{"compound": "C5H5Cl3Ti", "space_group": "P21/m", "system": "at 1.5 GPa", "method": "DD-RSH-CAM", "theoretical smallest direct gap [eV]": 5.381}
{"compound": "ordered Sr₀.₅Ca₀.₅La₂O₄", "space_group": "Amm2", "method": "M06-SX", "theoretical smallest direct gap [eV]": 4.447}
{"compound": "Ba₂CdSeO₆", "space_group": "Fm3̄m", "method": "sX-LDA", "theoretical smallest direct gap [eV]": 1.599, "median energy of the optical transitions [eV]": 10.14}
{"compound": "ferrous sulfide (FeS)", "space_group": "P6₃/mmc", "experiment": "FeS (P-62c): band gap 0.1 eV (p-type)", "method": "hybrid DFT (HSE06)", "remark": "doubtful", "theoretical smallest direct gap [eV]": 0.477}
{"compound": "Y4S3O4", "space_group": "Amm2", "system": "at 4.5 GPa", "method": "DFT (r2SCAN)", "theoretical smallest direct gap [eV]": 2.487}
{"compound": "C6H6IP", "space_group": "P21/m", "method": "rVV10", "theoretical smallest direct gap [eV]": 2.698}
{"compound": "ordered Y₃Sc₀.₅In₀.₅N₄", "space_group": "P2/m", "system": "+1.6% [100] uniaxial strain", "method": "GW (G₀W₀@PBEsol)", "theoretical smallest direct gap [eV]": 1.124}
{"compound": "cinnabar (mercuric sulfide)", "space_group": "P3₂21", "system": "sheared by +1.5% between the [11̄00] and [112̄0] axes", "experiment": "unstrained HgS (hexagonal, P3121): band gap 2.0 eV (300 K)", "method": "HSE06+D3", "theoretical smallest direct gap [eV]": 2.603, "hole mass (harmonic mean over directions) [m_e]": 1.097, "energy relative to the unstrained cell [meV/atom]": 0.187, "shear stress [GPa]": 0.152}
{"compound": "anosovite-type tantalum(V) nitride", "system": "-3% [001] uniaxial strain", "method": "HSE12s", "theoretical smallest direct gap [eV]": 2.461}
{"compound": "GaAlSe2", "space_group": "I4/mcm", "system": "+0.5% biaxial strain in the (001) plane", "method": "SCAN+rVV10", "theoretical smallest direct gap [eV]": 0.338}
{"compound": "Ag₂CdSiS₂Se₂", "space_group": "C2", "method": "B3LYP", "theoretical smallest direct gap [eV]": 2.147}
{"compound": "ordered Hg₀.₃₇₅Mg₀.₆₂₅S₀.₈₇₅Se₀.₁₂₅", "space_group": "P3m1", "method": "hybrid DFT (HSE06)", "theoretical smallest direct gap [eV]": 1.641, "hole mass (harmonic mean over directions) [m_e]": 0.459}
{"compound": "BaCaGeS₄", "space_group": "P2₁/m", "system": "-3% [100] uniaxial strain", "method": "LAK", "theoretical smallest direct gap [eV]": 3.364}
{"compound": "B₂F₃I₃", "space_group": "P6̄", "system": "under 1 GPa", "method": "DD-r²SCANH", "theoretical smallest direct gap [eV]": 4.856}
{"compound": "Cu3AgCd2Si2S8", "space_group": "C2", "method": "DFT (PBEsol)", "theoretical smallest direct gap [eV]": 0.949}
{"compound": "Li₂SiWO₆", "space_group": "R3", "method": "DFT (PBEsol)", "theoretical smallest direct gap [eV]": 3.096}
{"compound": "ordered Ag₂CdSn₀.₅Ge₀.₅S₄", "space_group": "Pm", "system": "under 1.5 GPa", "method": "hybrid DFT (HSE06)", "theoretical smallest direct gap [eV]": 1.655}
{"compound": "TeAsBr", "space_group": "P3m1", "method": "HSE06+D3", "theoretical smallest direct gap [eV]": 1.581, "hole mass (harmonic mean over directions) [m_e]": 0.688}
{"compound": "Ba₃Ti₂O₃S₄", "space_group": "P6₃", "method": "DFT (r2SCAN)", "theoretical smallest direct gap [eV]": 1.454}
{"compound": "AuRhGeS₄", "space_group": "Imma", "system": "biaxial ε∥ = -0.75%, (100) plane", "method": "hybrid DFT (HSE06)", "theoretical smallest direct gap [eV]": 1.524, "energy relative to the unstrained cell [meV/atom]": 1.286, "mean in-plane stress, positive in tension [GPa]": -1.429}
{"compound": "Al₆GaP₄As₃", "space_group": "R3m", "system": "biaxial ε∥ = -1.6%, (0001) plane", "method": "hybrid DFT (HSE06)", "theoretical smallest direct gap [eV]": 2.837, "energy relative to the unstrained cell [meV/atom]": 6.823, "mean in-plane stress, positive in tension [GPa]": -3.188}
{"compound": "Bi₂Sb₄SeTe₈", "space_group": "Cm", "system": "biaxial ε∥ = +1.2%, (001) plane", "method": "GW (G₀W₀@r²SCAN)", "theoretical smallest direct gap [eV]": 0.486}
{"compound": "Sc₅CuSe₆S₂", "space_group": "R3m", "system": "biaxial ε∥ = +0.5%, (0001) plane", "method": "DFT-LDA", "theoretical smallest direct gap [eV]": 0.944}
{"compound": "zinc metastannate (ZnSnO₃)", "space_group": "R32", "system": "keeping the ZnPbO₃ lattice", "experiment": "unstrained ZnSnO3 (R-3): band gap 3.7 eV (powder, optical absorption)", "method": "HSEsol", "theoretical smallest direct gap [eV]": 2.841}
{"compound": "BScN2", "space_group": "P-3m1", "method": "hybrid DFT (HSE06)", "theoretical smallest direct gap [eV]": 1.099, "hole mass (harmonic mean over directions) [m_e]": 0.650}
{"compound": "AlB₃N₄", "space_group": "Cm", "method": "ωB97X", "theoretical smallest direct gap [eV]": 9.575}
{"compound": "ordered Pb₃Zn₂SeTe₀.₅S₃.₅", "space_group": "Pm", "method": "WC", "theoretical smallest direct gap [eV]": 0.905}
{"compound": "BaAl2SnO6", "space_group": "R-3", "system": "on the lattice of BaAl2PbO6", "method": "hybrid DFT (HSE06)", "theoretical smallest direct gap [eV]": 5.375, "hole mass (harmonic mean over directions) [m_e]": 1.737}
{"compound": "ZrHf₂GeO₈", "space_group": "Cm", "method": "hybrid DFT (HSE06)", "theoretical smallest direct gap [eV]": 5.726}
{"compound": "PbHgS₂", "space_group": "P3m1", "method": "HSE06@PBE", "theoretical smallest direct gap [eV]": 1.689}
{"compound": "ordered K₀.₅Rb₂.₅AgBr₂", "space_group": "C2/m", "system": "-1.5% [100] uniaxial strain", "method": "hybrid DFT (HSE06)", "theoretical smallest direct gap [eV]": 2.290, "energy relative to the unstrained cell [meV/atom]": 0.335, "uniaxial stress, positive in tension [GPa]": -0.162}
{"compound": "C₇H₅P", "space_group": "Pc", "system": "under 1.5 GPa", "method": "r²SCAN+D3(BJ)", "theoretical smallest direct gap [eV]": 3.145}